DFT results

CoZrH3 in Cmcm, moments aligned ferromagnetically
functional: LDA (VWN)
remark: doubtful
magnetization M: 0.00 Bohr magnetons per atom

R8 Sn
functional: r2SCAN
elastic modulus C33: 60.68 GPa
elastic modulus C44: 25.55 GPa
Poisson's ratio (Voigt–Reuss–Hill average): 0.242
Vickers hardness H_V from an empirical formula: 3.753 GPa
polycrystalline P-wave velocity: 3.412 km s⁻¹
isotropic aggregate V_S: 1.992 km s⁻¹
measured: Sn (I41/amd): Knoop hardness = 6.8 kgf/mm² (10 g load, mechanically polished), transverse speed of sound = 1670 m/s (298 K, rolled); Sn (beta (white tin), I41/amd): Poisson's ratio = 0.33; Sn (phase not stated): longitudinal speed of sound = 3.32 km/s (bulk (plate) velocity)

ZnSiS3 in Cc, uniaxial [001] strain of +3%, laterally clamped
functional: PBE
remark: doubtful
hole effective mass (harmonic mean over directions): 1.565 m0

CuSn2ZnO4 in P4mm, at p = 4 GPa
functional: r2SCAN+rVV10
density of electronic states g(E) within roughly 0.2 eV on either side of the Fermi level: 0.200 states/eV per atom

ordered W0.25Mo0.75S2 in Pmm2
functional: vdW-DF-C09
hole effective mass (harmonic mean over directions): 0.722 m0

NiTi martensite
functional: PBEsol
density of electronic states g(E) within roughly 0.2 eV on either side of the Fermi level: 0.712 states/eV per atom
average v_F: 1.994 10⁵ m/s

In2B2AsSb3 in Imm2, at 0.5 GPa
functional: PBEsol
calculated electronic band gap: 0.00 eV

ordered Ge0.1Si0.9 in I-4
functional: r2SCAN
ΔH_f: 0.00 eV/atom

CuAsTe2 in P-4m2
functional: PET-OMat-S (machine-learned potential)
lowest zone-center optical phonon frequency (negative if imaginary): 49.87 cm^-1

PbSiC2 in P3m1
functional: LDA
electron effective mass m*: 0.32 m0

V3PdHg8 in P4/mmm
functional: PBE
atomic volume: 20.1 Å³ per atom

CsBiO3 in Pm-3m
functional: PET-OMat-S (machine-learned potential)
atomic volume: 17.3 Å³ per atom

CaCu5-type LaCo5 in P6/mmm, under uniaxial strain of -0.5% in the [1-100] direction
functional: PBEsol
atomic volume: 13.9 Å³ per atom
measured: unstrained LaCo5 (P6/mmm): volume = 14.96 Å³/atom (diffraction)

Ca3SiSe in Imma, -3% (001) biaxial strain
functional: r2SCAN
remark: without LO-TO splitting
highest optical phonon frequency at Γ: 299 cm^-1

ordered Si0.5Ge0.5 in I-4m2, (001) in-plane biaxial strain of -2.4%, no out-of-plane cell relaxation
functional: Tersoff (force field)
strain energy: 16.18 meV atom⁻¹
average in-plane normal stress (+ tensile, − compressive): -5.340 GPa

K2TaNbO6 in Fm-3m, at p = 7.5 GPa
functional: GW (G0W0@PBE)
calculated electronic band gap: 3.11 eV
measured: KTa0.5Nb0.5O3 (alloy) at ambient pressure: band gap = 3.6 eV

NbTa2O6 in P-3m1
functional: PBE
atomic volume: 10.4 Å³ per atom

Co2Pd2Mn in R3m, +1.2% (0001) biaxial strain
functional: PBEsol
atomic volume: 13.0 Å³ per atom

In2Hf2O7 in C2/m
functional: HSE06@PBE
calculated lowest direct band-gap energy E_dir: 4.253 eV

ordered MgSe0.25Te0.75 in Pm
functional: r2SCAN
atomic volume: 31.8 Å³ per atom

IrCo3 in Cmmm
functional: RPBE
density of electronic states g(E) within roughly 0.2 eV on either side of the Fermi level: 1.306 states/eV per atom
average v_F: 2.928 10⁵ m/s
DOS spin polarization near E_F: -56.66 %
largest single-site spin moment (m_max): 1.873 μB

PbSrNb2O6 in P4/mmm
functional: LDA
calculated electronic band gap: 0.00 eV

ordered Si0.5Sn0.5 in P63mc
functional: PBEsol
calculated electronic band gap: 0.33 eV

HfSiO4 in I41/amd
functional: PBE
remark: without LO-TO splitting
highest optical phonon frequency at Γ: 988 cm^-1
measured: highest zone-centre phonon = 1018 cm⁻¹ (Raman spectroscopy)